Calculated properties

| compound | space group | case | method | remark | result | measured |
|---|---|---|---|---|---|---|
| Fe2Si3 | No. 116 | -0.75% strain applied along the [100] axis | DFT (PBEsol) | doubtful: the gap is so narrow that the bands may be inverted | orientationally averaged effective hole mass (harmonic average) 0.554 m₀ | - |
| PbAl2TiO6 | P-3m1 | - | SevenNet-l3i5 (machine-learned potential) | without LO-TO splitting | highest-frequency Γ mode without LO–TO splitting 762 cm^-1 | - |
| ScInSe2Te | R3m | - | PET-OMat-S+D3(BJ) (machine-learned potential) | - | formation energy from the elements -0.9 eV/atom | - |
| CdI2-type rhodium ditelluride | - | - | vdW-DF | doubtful: it relaxed to a cell whose proportions differ from the given one's by over 8% | atomic volume 27 A^3/atom | RhTe2 (Pa-3): volume 22.27 Å³/atom (diffraction) |
| In2BiSbTe6 | No. 160 | - | SevenNet-0+D3(BJ) (machine-learned potential) | - | G_Hill 9.15 GPa; Young's modulus E in the Hill approximation 25.57 GPa; ν_VRH 0.397 | - |
| SrLaZnTaO6 | F-43m | - | DFT (PBE) | - | crystal density 7.179 g cm⁻³; average nearest-neighbor distance 2.161 Å; lattice parameter along the a axis 8.074 Å; avg. NN distance at the Ta site (6 neighbors) 1.978 Å | - |
| Cd2Na | No. 227 | - | DFT (PBE) | - | minimum optical phonon frequency ω_min at the Γ point (imaginary modes negative) 36.93 cm^-1 | - |
| InLa3B | No. 221 | fixed La3InC cell | WC | - | DOS within ~0.2 eV of EF 0.957 states/eV per atom | - |
| BaLa2ZrO6 | P21/c | - | DFT (r2SCAN) | - | theoretical minimum direct band gap 2.820 eV | - |
| TiO2 | P3221 | - | DFT (PBEsol) | - | formation energy from the elements -3.0 eV/atom | TiO2 (phase not stated): formation enthalpy -944.1 kJ/mol (298 K) |
| Mo2W2NbHf | No. 44 | - | DFT (PBEsol) | - | DOS within ~0.2 eV of EF 0.563 states/eV per atom | - |
| FeMnTe2 | No. 164 | - | DFT (PBE) | - | formation energy from the elements 0.0 eV/atom | - |